{"formula": "Zn₂STe", "sg": "P4̄m2, no. 115", "case": "(110)-plane biaxial strain: -0.75%", "xc": "Stillinger-Weber (force field)", "remark": "without LO-TO splitting", "highest optical phonon frequency at Γ [cm^-1]": 426}
{"formula": "defect chalcopyrite In₂CdSe₄", "case": "(100)-plane biaxial strain: +3.6%", "experiment": "unstrained In2CdSe4 (β, I-4): band gap = 1.3 eV (indirect, absorption edge)", "xc": "PBE0", "theoretical bandgap energy [eV]": 2.17}
{"formula": "Si₂GeO₆", "sg": "C2, no. 5", "case": "(010)-plane biaxial strain: +1.6%", "xc": "DFT (r2SCAN)", "theoretical bandgap energy [eV]": 5.11}
{"formula": "PbPd₅Ge", "sg": "R3m, no. 160", "xc": "DFT-PBE", "lattice constant a [angstrom]": 4.549, "lattice constant c [angstrom]": 20.89, "volumetric mass density [g cm⁻³]": 10.80, "average nearest-neighbour interatomic distance [angstrom]": 2.577}
{"formula": "Hf₂CaSrO₆", "sg": "P4/mmm, no. 123", "xc": "PW91", "E_f [eV/atom]": -3.44}
{"formula": "Cd₂Mg₂TeSe₃", "sg": "R3m, no. 160", "xc": "PET-OMat-S (machine-learned potential)", "elastic stiffness constant C44 [GPa]": 12.47, "Hill-averaged Poisson ratio": 0.343, "aggregate compressional wave velocity VP [km/s]": 3.714, "transverse acoustic velocity vT in polycrystalline form [km/s]": 1.817, "Debye temperature from elastic wave velocities [K]": 195.3}
{"formula": "YSc2In2N5", "sg": "R-3m", "case": "-0.8% biaxial strain in the (0001) plane", "xc": "DFT-PBEsol", "theoretical minimum direct energy gap [eV]": 1.028}
{"formula": "TiZrCa₂O₆", "sg": "P4mm, no. 99", "xc": "DFT-PBE", "CBM effective mass [m_0]": 0.78}
{"formula": "α-LiFeO2-type InLiO₂", "case": "(001)-plane biaxial strain: +2.4%", "xc": "DFT-PBEsol", "lowest Γ-point phonon frequency excluding acoustic modes (imaginary reported as negative) [cm^-1]": 137.3, "mean electronic dielectric constant ε∞": 4.529, "static refractive index n(0) averaged over directions": 2.128, "ne − no": -0.034}
{"formula": "Sn₂CO₂", "case": "2D sheet, biaxially strained in plane by +1.5%", "xc": "WC", "strain energy per atom [meV/atom]": 3.933, "mean normal membrane stress (tension positive) [N/m]": 1.679}
{"formula": "PtTe2", "case": "sheet", "xc": "DFT-PBEsol", "lattice constant a [angstrom]": 3.967, "average nearest-neighbour interatomic distance [angstrom]": 2.673, "z_max − z_min of the atomic positions [angstrom]": 2.756, "minimum distance from Pt to its nearest neighbors [angstrom]": 2.673, "d_max from Pt to its first coordination shell [angstrom]": 2.673}
{"formula": "NbPbS2", "sg": "P63/mmc", "xc": "DFT (r2SCAN)", "remark": "doubtful", "density of states within about 0.2 eV of the Fermi energy [states/eV per atom]": 0.350}
{"formula": "Ge₃Si₅C₄", "sg": "Pm, no. 6", "xc": "DFT-PBE", "atomic volume [Å³/atom]": 13.8}
{"formula": "IrCo", "sg": "R-3m", "case": "-1.6% biaxial strain in the (11-20) plane", "xc": "DFT-PBEsol", "magnetization M [μB per atom]": 0.00}
{"formula": "Hf2TiNiSi8", "sg": "Pm", "case": "+1.5% biaxial strain in the (001) plane", "xc": "DFT-PBEsol", "d_max from Ni to its first coordination shell [angstrom]": 2.406, "(001) out-of-plane strain [%]": -1.397}
{"formula": "LaTaO4", "sg": "Pmn21", "case": "on the lattice of LuTaO4", "experiment": "unstrained LaTaO4 (P21/c): highest zone-centre phonon = 832 cm⁻¹ (polycrystal, 97.5% dense, infrared reflectivity fit)", "xc": "DFT-PBEsol", "remark": "without LO-TO splitting", "highest optical phonon frequency at Γ [cm^-1]": 895}
{"formula": "VHfN₂F₂", "sg": "Pm, no. 6", "xc": "PW91", "magnetization M [μB per atom]": 0.17}
{"formula": "GaSe", "case": "sheet, +2% biaxial strain in its plane", "xc": "DFT (r2SCAN)", "EA [eV]": 3.99}
{"formula": "CuLiO₂", "sg": "C2/m, no. 12", "xc": "PBEsol0", "theoretical minimum direct energy gap [eV]": 3.456}
{"formula": "Al₂In₄N₅P", "sg": "Cm, no. 8", "xc": "DFT-PBEsol", "atomic volume [Å³/atom]": 15.0}
{"formula": "In₂GaSbAs₂", "sg": "I4̄m2, no. 119", "xc": "DFT-PBE", "theoretical bandgap energy [eV]": 0.00}
{"formula": "Sn₄GeSi₇", "sg": "Pm, no. 6", "case": "(001)-plane biaxial strain: -3%", "xc": "DFT-PBEsol", "lattice constant a [angstrom]": 6.919, "lattice constant b [angstrom]": 4.001, "lattice constant c [angstrom]": 10.16, "volumetric mass density [g cm⁻³]": 4.394, "average nearest-neighbour interatomic distance [angstrom]": 2.396, "minimum distance from Ge to its nearest neighbors [angstrom]": 2.407}
{"formula": "Hf3TiSe8", "sg": "P-4m2", "xc": "SCAN", "theoretical bandgap energy [eV]": 0.32}
{"formula": "Co₂NiPt", "sg": "P4mm, no. 99", "xc": "DFT-PBEsol", "volumetric mass density [g cm⁻³]": 13.13, "average nearest-neighbour interatomic distance [angstrom]": 2.438, "lattice constant a [angstrom]": 2.929, "lattice constant c [angstrom]": 5.476, "average distance from the Co site to its 10 nearest neighbors [angstrom]": 2.497}
{"formula": "Sn2CGe", "sg": "P3m1", "case": "+2% uniaxial strain along [0001]", "xc": "AM05", "atomic volume [Å³/atom]": 22.6}
{"formula": "AlIn₆Sb₅As₂", "sg": "R3m, no. 160", "xc": "DFT-PBE", "theoretical bandgap energy [eV]": 0.00}
{"formula": "Sn₈AuNi", "sg": "C222, no. 21", "case": "(001) plane strained biaxially by +3%, remaining dimensions unchanged", "xc": "DFT-PBE", "density of states within about 0.2 eV of the Fermi energy [states/eV per atom]": 0.487, "average in-plane stress (σxx + σyy)/2 (tensile > 0) [GPa]": 2.920}
{"formula": "Pt2Ni2GeSi3", "sg": "Pm", "case": "+2.4% uniaxial strain along [001]", "xc": "DFT-PBE", "lattice constant a [angstrom]": 5.440, "lattice constant b [angstrom]": 3.460, "lattice constant c [angstrom]": 6.060, "volumetric mass density [g cm⁻³]": 9.674, "average nearest-neighbour interatomic distance [angstrom]": 2.376, "minimum distance from Ni to its nearest neighbors [angstrom]": 2.317}
{"formula": "SnSi₃C₂Ge₂", "sg": "Pm, no. 6", "case": "(010)-plane biaxial strain: +1.6%", "xc": "DFT (r2SCAN)", "atomic volume [Å³/atom]": 17.0}
{"formula": "ZnMgO₂", "sg": "Pmc2₁, no. 26", "case": "uniaxial [100] strain of +2%", "xc": "rigid-ion Morse (force field)", "strain energy per atom [meV/atom]": 1.235, "tension-positive uniaxial stress [GPa]": 1.647}
{"formula": "Pd₃Pt₃La₂", "sg": "P4̄m2, no. 115", "xc": "AM05", "remark": "doubtful", "density of states within about 0.2 eV of the Fermi energy [states/eV per atom]": 0.489}
{"formula": "MoNbN₂", "sg": "P3̄m1, no. 164", "case": "under an applied pressure of 5 GPa", "xc": "PET-OMAD-S (machine-learned potential)", "atomic volume [Å³/atom]": 10.0}